Nb2Mn3Si (R-3m) by MACE-MPA-0 (machine-learned potential) -> mean atomic volume 13 Å³/atom
PtGe2 (platinum digermanide) (Fm-3m) by HSE06 -> mean atomic volume 18 Å³/atom; vs experimental value: PtGe2 (Pnnm): volume = 17.39 Å³/atom (diffraction)
cadmium zinc sulfide (Cd4ZnS5) (I-4m2) by PBEsol -> mean atomic volume 24 Å³/atom
KAu (potassium auride) (Fm-3m) by r2SCAN -> mean atomic volume 37 Å³/atom